Relaxed structures from a DFT study of Au on Zr's site in ZrSiO4 (I41/amd)

They can include metastable forms and reference structures, such as a clean host or a free molecule. Learned potentials proposed many of the starting structures, and made any amorphous part.

A periodic cell (AuO64Si16Zr15, charge -1), relaxed in DD-RSH-CAM with forces of up to 0.19 eV/Å left:
96
Lattice="6.6226 -6.6226 5.988 6.6226 6.6226 5.988 -6.6226 -6.6226 5.988" pbc="T T T"
O -1.219 -1.657 2.698
O 1.219 -1.657 2.698
Zr 3.32 1.664 3.745
Si 0 -1.657 3.756
O 3.393 -2.865 4.178
O 3.393 -0.449 4.177
O 0 -2.862 4.834
O 0 -0.451 4.834
Zr 0 -4.979 5.244
Si 3.411 -1.656 5.253
O -4.518 -4.976 5.655
O -2.107 -4.958 5.665
O 2.108 -4.958 5.665
O 4.519 -4.976 5.655
O 2.108 1.645 5.665
O 4.519 1.662 5.655
O 2.202 -1.656 6.321
O 4.628 -1.656 6.386
Au 6.623 -1.656 6.531
Si -3.319 -4.964 6.74
Si 3.32 -4.964 6.74
Zr 0 -1.657 6.742
Si 3.32 1.651 6.74
Zr 6.623 4.966 6.746
O 6.623 -3.808 7.073
O 0 -3.744 7.141
O 6.623 0.494 7.073
O 0 -6.156 7.164
O 6.623 -6.198 7.184
O 6.623 2.884 7.184
O -3.316 -6.176 7.815
O 3.317 -6.176 7.815
O -3.333 -3.761 7.82
O 3.333 -3.761 7.82
O 3.333 0.448 7.82
O 3.317 2.863 7.815
Zr -3.302 -8.279 8.228
Zr 3.302 -8.279 8.227
Si 6.623 -4.951 8.22
Si 0 -4.943 8.229
Si 6.623 1.638 8.219
Zr 3.371 -1.657 8.283
O -1.215 -8.28 8.564
O 1.215 -8.28 8.564
O -1.204 -1.657 8.636
O 1.204 -1.657 8.636
O 5.307 -1.657 8.887
O 7.939 -1.657 8.887
O -1.22 -4.908 9.285
O 1.22 -4.908 9.285
O 5.417 -4.95 9.31
O 7.829 -4.95 9.31
O 5.417 1.637 9.31
O 7.828 1.637 9.31
Si 0 -8.279 9.634
Zr 3.303 -4.959 9.733
Si 0 -1.656 9.721
Zr 3.304 1.646 9.733
Zr 9.942 1.646 9.733
Si 6.623 -1.657 9.771
O 3.231 -9.487 10.166
O 3.23 -7.072 10.165
O 3.243 -2.876 10.178
O 10.003 -2.876 10.179
O 3.243 -0.437 10.178
O 10.003 -0.437 10.178
O 0 -9.584 10.563
O 0 -6.974 10.562
O 0 -2.859 10.808
O 0 -0.454 10.808
O 6.623 -2.871 10.866
O 6.623 -0.442 10.865
Zr 0 -11.588 11.207
Si 3.212 -8.279 11.242
Zr 0 -4.97 11.207
Zr 6.623 -4.957 11.231
Si 3.28 -1.656 11.235
Si 9.966 -1.656 11.235
O 2.104 -4.96 11.643
O 4.515 -4.978 11.653
O 4.421 -8.279 12.309
O 2.09 -1.656 12.33
O 4.498 -1.656 12.289
O 8.748 -1.656 12.289
O 11.156 -1.656 12.33
O 1.995 -8.279 12.374
Si 3.303 -4.972 12.728
Zr 6.623 -1.656 12.701
O 6.623 -6.191 13.129
O 6.623 -3.78 13.152
O 3.29 -6.174 13.808
O 3.306 -3.76 13.803
Si 6.623 -4.993 14.217
Zr 3.252 -8.279 14.271
O 5.403 -5.027 15.273
O 7.843 -5.027 15.273

A periodic cell (AuO64Si16Zr15, charge -2, net moment 1 μB), relaxed in DD-RSH-CAM with forces of up to 0.11 eV/Å left:
96
Lattice="6.6226 -6.6226 5.988 6.6226 6.6226 5.988 -6.6226 -6.6226 5.988" pbc="T T T"
O -1.217 -1.653 2.675
O 1.218 -1.652 2.676
Si 0 -1.653 3.736
Zr 3.32 1.667 3.736
O 3.324 -2.859 4.157
O 3.324 -0.446 4.156
O 0.001 -2.869 4.797
O 0 -0.436 4.796
Zr -0.001 -4.969 5.236
Si 3.301 -1.652 5.246
O -4.512 -4.964 5.646
O 4.512 -4.964 5.645
O 4.513 1.658 5.645
O -2.102 -4.96 5.659
O 2.103 -4.96 5.658
O 2.103 1.654 5.658
O 2.054 -1.653 6.274
O 4.439 -1.653 6.379
Si -3.315 -4.96 6.73
Si 3.315 -4.96 6.73
Zr -0.001 -1.652 6.731
Au 6.624 -1.652 6.729
Si 3.315 1.655 6.729
Zr 6.623 4.969 6.728
O 0.001 -3.752 7.13
O 6.623 -3.838 7.08
O 6.623 0.533 7.081
O 0.001 -6.157 7.166
O 6.623 -6.222 7.186
O 6.623 2.917 7.187
O -3.316 -6.173 7.801
O 3.316 -6.172 7.801
O -3.312 -3.763 7.814
O 3.312 -3.763 7.814
O 3.312 0.458 7.813
O 3.316 2.867 7.8
Zr -3.306 -8.276 8.22
Zr 3.307 -8.276 8.223
Si 6.623 -4.975 8.214
Si 0 -4.942 8.227
Zr 3.355 -1.652 8.242
Si 6.623 1.67 8.215
O -1.217 -8.275 8.577
O 1.217 -8.275 8.576
O -1.208 -1.653 8.645
O 1.208 -1.653 8.644
O 5.292 -1.653 8.911
O 7.955 -1.653 8.912
O 5.416 -4.952 9.303
O 7.829 -4.952 9.303
O -1.225 -4.903 9.274
O 1.226 -4.903 9.274
O 5.415 1.647 9.303
O 7.83 1.647 9.303
Si 0 -8.275 9.666
Zr 3.303 -4.955 9.726
Si 0 -1.653 9.723
Zr 3.303 1.65 9.723
Zr 9.943 1.65 9.721
Si 6.623 -1.652 9.782
O 3.299 -9.483 10.145
O 3.299 -7.068 10.144
O 3.251 -2.878 10.173
O 9.995 -2.878 10.173
O 3.251 -0.427 10.174
O 9.995 -0.427 10.174
O 0 -9.606 10.536
O 0 -6.944 10.535
O 0 -2.861 10.803
O 0 -0.445 10.803
O 6.623 -2.87 10.871
O 6.623 -0.435 10.871
Zr 0.001 -11.544 11.205
Si 3.323 -8.275 11.233
Zr 0.001 -5.007 11.207
Zr 6.622 -4.959 11.227
Si 3.29 -1.653 11.221
Si 9.956 -1.653 11.221
O 2.11 -4.965 11.634
O 4.521 -4.968 11.647
O 4.569 -8.276 12.261
O 2.098 -1.652 12.316
O 4.505 -1.652 12.281
O 8.741 -1.652 12.282
O 11.147 -1.652 12.317
O 2.184 -8.275 12.366
Si 3.308 -4.968 12.718
Zr 6.622 -1.653 12.717
O 6.623 -6.177 13.119
O 6.624 -3.77 13.154
O 3.311 -6.165 13.801
O 3.307 -3.755 13.788
Zr 3.269 -8.275 14.229
Si 6.623 -4.986 14.214
O 5.397 -5.025 15.262
O 7.849 -5.025 15.261

A periodic cell (AuO64Si16Zr15, charge -3), relaxed in DD-RSH-CAM with forces of up to 0.13 eV/Å left:
96
Lattice="6.6226 -6.6226 5.988 6.6226 6.6226 5.988 -6.6226 -6.6226 5.988" pbc="T T T"
O -1.227 -1.653 2.688
O 1.227 -1.652 2.688
Si 0 -1.652 3.736
Zr 3.321 1.667 3.736
O 3.297 -2.862 4.139
O 3.299 -0.443 4.14
O 0 -2.88 4.783
O 0 -0.426 4.784
Zr 0.001 -4.962 5.242
Si 3.237 -1.653 5.223
O -4.507 -4.965 5.642
O 4.509 -4.965 5.642
O 4.508 1.659 5.642
O -2.1 -4.956 5.666
O 2.101 -4.956 5.667
O 2.101 1.65 5.667
O 1.974 -1.652 6.222
O 4.328 -1.654 6.367
Si -3.316 -4.959 6.73
Si 3.317 -4.959 6.729
Zr 0 -1.652 6.74
Au 6.623 -1.651 6.73
Si 3.317 1.653 6.73
Zr 6.622 4.971 6.72
O 6.624 -3.948 7.093
O 0 -3.76 7.134
O 6.623 0.646 7.092
O 6.623 -6.3 7.237
O 0 -6.164 7.169
O 6.623 2.996 7.239
O -3.319 -6.174 7.793
O 3.319 -6.175 7.792
O -3.311 -3.768 7.818
O 3.311 -3.768 7.817
O 3.312 0.461 7.818
O 3.32 2.869 7.793
Zr -3.314 -8.275 8.219
Zr 3.315 -8.274 8.217
Si 6.623 -5.038 8.238
Si 0.001 -4.95 8.231
Zr 3.373 -1.655 8.214
Si 6.623 1.733 8.238
O -1.218 -8.276 8.585
O 1.219 -8.276 8.585
O -1.214 -1.653 8.651
O 1.215 -1.653 8.652
O 5.27 -1.653 8.935
O 7.975 -1.653 8.936
O 5.413 -4.978 9.321
O 7.833 -4.978 9.321
O -1.232 -4.902 9.266
O 1.233 -4.902 9.267
O 5.412 1.673 9.321
O 7.833 1.673 9.321
Si 0 -8.276 9.68
Zr 3.304 -4.955 9.721
Si 0 -1.653 9.723
Zr 9.943 1.649 9.726
Zr 3.301 1.65 9.724
Si 6.622 -1.653 9.767
O 3.327 -9.485 10.126
O 3.325 -7.066 10.127
O 3.251 -2.885 10.181
O 9.995 -2.885 10.181
O 3.251 -0.421 10.18
O 9.995 -0.42 10.18
O 0 -9.627 10.513
O 0 -6.922 10.51
O 0.001 -2.866 10.797
O 0 -0.438 10.795
O 6.623 -2.872 10.863
O 6.623 -0.434 10.863
Zr 0.001 -11.524 11.233
Si 3.386 -8.275 11.21
Zr -0.001 -5.024 11.229
Zr 6.623 -4.968 11.228
Si 3.298 -1.652 11.216
Si 9.949 -1.653 11.216
O 2.115 -4.964 11.629
O 4.521 -4.972 11.654
O 4.649 -8.275 12.21
O 2.108 -1.652 12.312
O 4.511 -1.653 12.28
O 8.734 -1.653 12.278
O 11.138 -1.653 12.312
O 2.297 -8.276 12.355
Si 3.306 -4.97 12.717
Zr 6.623 -1.652 12.717
O 6.623 -6.168 13.123
O 6.623 -3.765 13.155
O 3.311 -6.16 13.806
O 3.303 -3.754 13.781
Zr 3.251 -8.276 14.204
Si 6.623 -4.977 14.219
O 5.391 -5.024 15.255
O 7.855 -5.024 15.255

A periodic cell (AuO64Si16Zr15, charge +3), relaxed in HSE06 with forces of up to 0.15 eV/Å left:
96
Lattice="6.6226 -6.6226 5.988 6.6226 6.6226 5.988 -6.6226 -6.6226 5.988" pbc="T T T"
O -1.212 -1.668 2.67
O 1.221 -1.652 2.676
Si -0.003 -1.659 3.741
Zr 3.308 1.633 3.755
O 3.398 -2.863 4.158
O 3.376 -0.443 4.175
O -0.015 -0.464 4.841
O -0.009 -2.852 4.85
Si 3.437 -1.66 5.229
Zr -0.006 -4.949 5.262
O 4.531 -4.958 5.644
O -4.543 -4.929 5.669
O -2.108 -4.926 5.676
O 2.095 -4.913 5.656
O 2.114 1.627 5.67
O 4.558 1.626 5.653
O 2.211 -1.667 6.319
O 4.652 -1.625 6.362
Si 3.321 -4.939 6.726
Zr 0.146 -1.665 6.69
Si 3.341 1.632 6.739
Si -3.329 -4.934 6.753
Zr 6.652 4.998 6.769
O 0.034 -6.165 7.148
O 6.625 2.801 7.149
O 6.621 -6.088 7.167
O -0.018 -3.722 7.169
O 6.617 -3.636 7.168
Au 6.51 -1.638 7.177
O 6.523 0.364 7.158
O -3.32 -6.166 7.824
O 3.32 -6.159 7.794
O 3.348 -3.716 7.81
O 3.354 0.409 7.818
O 3.349 2.852 7.811
O -3.353 -3.726 7.857
Zr -3.297 -8.271 8.232
Zr 3.33 -8.278 8.169
Si 0.013 -4.96 8.229
Si 6.624 -4.905 8.269
Zr 3.255 -1.647 8.283
Si 6.598 1.627 8.268
O 1.236 -8.393 8.552
O -1.136 -1.655 8.61
O 1.247 -1.659 8.648
O 7.856 -1.645 8.624
O -1.189 -8.157 8.665
O 5.441 -1.72 8.784
O -1.18 -5.016 9.337
O 1.227 -4.908 9.306
O 5.412 -4.91 9.337
O 7.838 -4.932 9.336
O 5.394 1.641 9.343
O 7.822 1.623 9.319
Si 0.046 -8.488 9.624
Zr 3.324 -4.936 9.716
Si 0.044 -1.648 9.737
Zr 3.288 1.653 9.739
Zr 9.935 1.671 9.73
Si 6.719 -1.669 9.858
O 3.131 -9.483 10.117
O 3.236 -7.03 10.057
O 3.329 -2.852 10.16
O 9.986 -2.869 10.182
O 3.337 -0.445 10.161
O 9.955 -0.449 10.174
O -0.098 -9.694 10.596
O 0.482 -7.206 10.72
O 0.018 -2.863 10.81
O 0.025 -0.466 10.829
O 6.682 -0.43 10.834
O 6.715 -2.888 10.859
Si 3.067 -8.224 11.082
Zr -0.015 -11.619 11.18
Zr 0.016 -4.87 11.194
Zr 6.62 -4.994 11.26
Si 9.976 -1.655 11.259
Si 3.33 -1.648 11.255
O 1.296 -7.857 11.677
O 2.076 -4.987 11.655
O 4.51 -5.011 11.654
O 2.106 -1.653 12.319
O 4.554 -1.655 12.317
O 11.196 -1.653 12.316
O 8.747 -1.649 12.297
O 3.974 -8.274 12.362
Si 3.296 -4.991 12.739
Zr 6.641 -1.653 12.752
O 6.636 -6.238 13.113
O 6.581 -3.789 13.165
O 3.229 -6.21 13.825
O 3.32 -3.76 13.807
Si 6.611 -5.032 14.212
Zr 3.489 -8.272 14.366
O 5.382 -5.125 15.26
O 7.842 -5.074 15.267

A periodic cell (AuO64Si16Zr15, charge +3), relaxed in DD-RSH-CAM with forces of up to 0.22 eV/Å left:
96
Lattice="6.6226 -6.6226 5.988 6.6226 6.6226 5.988 -6.6226 -6.6226 5.988" pbc="T T T"
O -1.203 -1.661 2.67
O 1.213 -1.646 2.674
Si -0.001 -1.657 3.741
Zr 3.31 1.635 3.753
O 3.402 -2.855 4.159
O 3.393 -0.449 4.175
O -0.002 -2.842 4.85
O -0.007 -0.471 4.843
Si 3.45 -1.659 5.229
Zr -0.003 -4.944 5.263
O 4.525 -4.956 5.644
O -4.535 -4.93 5.672
O -2.113 -4.927 5.678
O 2.105 -4.916 5.656
O 2.128 1.625 5.665
O 4.555 1.629 5.654
O 2.229 -1.664 6.319
O 4.655 -1.628 6.364
Si 3.323 -4.939 6.725
Zr 0.178 -1.667 6.685
Si 3.345 1.632 6.738
Si -3.326 -4.934 6.755
Zr 6.653 5.005 6.776
O 6.625 2.786 7.147
O 0.031 -6.156 7.151
O 6.621 -6.068 7.163
O -0.004 -3.727 7.167
O 6.604 -3.621 7.186
Au 6.505 -1.63 7.191
O 6.524 0.359 7.175
O -3.317 -6.158 7.827
O 3.324 -6.149 7.793
O 3.345 -3.724 7.811
O 3.351 0.416 7.816
O 3.349 2.844 7.81
O -3.345 -3.735 7.859
Zr -3.298 -8.27 8.232
Zr 3.327 -8.28 8.167
Si 0.016 -4.956 8.229
Si 6.622 -4.897 8.271
Zr 3.254 -1.646 8.287
Si 6.598 1.625 8.272
O 1.225 -8.399 8.541
O -1.128 -1.656 8.611
O 1.245 -1.66 8.65
O 7.842 -1.638 8.628
O -1.18 -8.182 8.65
O 5.451 -1.704 8.787
O -1.169 -5.001 9.337
O 1.219 -4.91 9.31
O 5.418 -4.913 9.339
O 7.83 -4.927 9.335
O 5.4 1.643 9.344
O 7.815 1.624 9.322
Si 0.046 -8.499 9.616
Zr 3.32 -4.938 9.716
Si 0.046 -1.648 9.736
Zr 3.288 1.653 9.741
Zr 9.939 1.672 9.728
Si 6.719 -1.663 9.865
O 3.117 -9.473 10.111
O 3.207 -7.035 10.053
O 9.989 -2.86 10.185
O 3.327 -2.845 10.161
O 3.334 -0.452 10.16
O 9.962 -0.456 10.177
O -0.091 -9.712 10.568
O 0.463 -7.239 10.717
O 0.022 -2.854 10.81
O 0.026 -0.475 10.829
O 6.681 -0.434 10.84
O 6.708 -2.879 10.858
Si 3.03 -8.222 11.076
Zr -0.016 -11.623 11.169
Zr 0.019 -4.851 11.197
Zr 6.625 -4.997 11.26
Si 9.98 -1.654 11.261
Si 3.326 -1.648 11.254
O 1.267 -7.887 11.67
O 2.08 -4.988 11.661
O 4.503 -5.011 11.655
O 2.11 -1.65 12.32
O 4.542 -1.655 12.316
O 11.192 -1.652 12.319
O 8.758 -1.648 12.298
O 3.911 -8.268 12.362
Si 3.297 -4.991 12.741
Zr 6.639 -1.655 12.751
O 6.644 -6.239 13.114
O 6.589 -3.809 13.155
O 3.241 -6.197 13.831
O 3.318 -3.765 13.808
Si 6.616 -5.038 14.21
Zr 3.497 -8.271 14.368
O 5.391 -5.128 15.254
O 7.84 -5.08 15.263

A periodic cell (AuO64Si16Zr15, atomic moments summing to 0.9 μB), relaxed in r2SCAN:
96
Lattice="6.6226 -6.6226 5.988 6.6226 6.6226 5.988 -6.6226 -6.6226 5.988" pbc="T T T"
O -1.224 -1.656 2.688
O 1.217 -1.656 2.688
Zr 3.309 1.664 3.739
Si -0.004 -1.656 3.757
O 3.364 -2.875 4.159
O 3.365 -0.436 4.159
O -0.004 -2.875 4.825
O -0.003 -0.437 4.826
Zr -0.004 -4.98 5.239
Si 3.369 -1.656 5.225
O -4.54 -4.962 5.661
O -2.1 -4.957 5.661
O 2.093 -4.957 5.661
O 4.532 -4.962 5.661
O 2.093 1.646 5.661
O 4.532 1.65 5.661
O 2.166 -1.656 6.306
O 4.605 -1.655 6.338
Au 6.619 -1.653 6.398
Si -3.321 -4.959 6.735
Si 3.313 -4.96 6.735
Zr -0.004 -1.656 6.74
Si 3.313 1.648 6.735
Zr 6.619 4.967 6.76
O 6.619 -3.757 7.09
O 6.62 0.446 7.09
O -0.004 -6.184 7.162
O 6.619 -6.173 7.177
O -0.004 -3.742 7.153
O 6.619 2.862 7.177
O -3.322 -6.185 7.802
O 3.314 -6.185 7.802
O -3.322 -3.746 7.813
O 3.315 -3.747 7.813
O 3.314 0.435 7.813
O 3.315 2.874 7.803
Zr -3.324 -8.278 8.214
Zr 3.317 -8.279 8.215
Si -0.004 -4.959 8.226
Si 6.619 -4.923 8.228
Si 6.619 1.612 8.229
Zr 3.353 -1.655 8.276
O -1.233 -8.279 8.585
O 1.226 -8.278 8.585
O -1.22 -1.656 8.642
O 1.212 -1.655 8.641
O 5.302 -1.656 8.824
O 7.936 -1.656 8.825
O -1.223 -4.95 9.298
O 1.215 -4.95 9.298
O 5.401 -4.943 9.303
O 7.838 -4.942 9.303
O 5.401 1.63 9.304
O 7.838 1.631 9.304
Si -0.004 -8.278 9.608
Zr 3.307 -4.959 9.728
Si -0.004 -1.655 9.715
Si 6.619 -1.656 9.723
Zr 3.306 1.648 9.727
Zr 9.932 1.647 9.727
O 3.252 -9.497 10.147
O 3.252 -7.059 10.147
O 3.237 -2.887 10.177
O 10.001 -2.887 10.177
O 3.237 -0.424 10.177
O 10.001 -0.425 10.177
O -0.004 -9.544 10.644
O -0.004 -7.01 10.64
O -0.004 -2.862 10.809
O 6.618 -2.877 10.824
O -0.004 -0.449 10.809
O 6.619 -0.435 10.824
Zr -0.003 -11.641 11.222
Si 3.247 -8.278 11.214
Zr 6.619 -4.955 11.228
Zr -0.004 -4.915 11.222
Si 3.277 -1.656 11.229
Si 9.961 -1.656 11.229
O 2.083 -4.972 11.649
O 4.522 -4.977 11.649
O 2.01 -8.277 12.326
O 4.45 -8.278 12.295
O 2.07 -1.656 12.318
O 4.507 -1.655 12.279
O 8.731 -1.656 12.28
O 11.168 -1.656 12.319
Si 3.302 -4.975 12.723
Zr 6.619 -1.656 12.662
O 6.618 -6.192 13.141
O 6.619 -3.751 13.15
O 3.3 -6.188 13.801
O 3.3 -3.749 13.79
Si 6.619 -4.975 14.214
Zr 3.261 -8.278 14.263
O 5.4 -4.983 15.286
O 7.838 -4.983 15.286
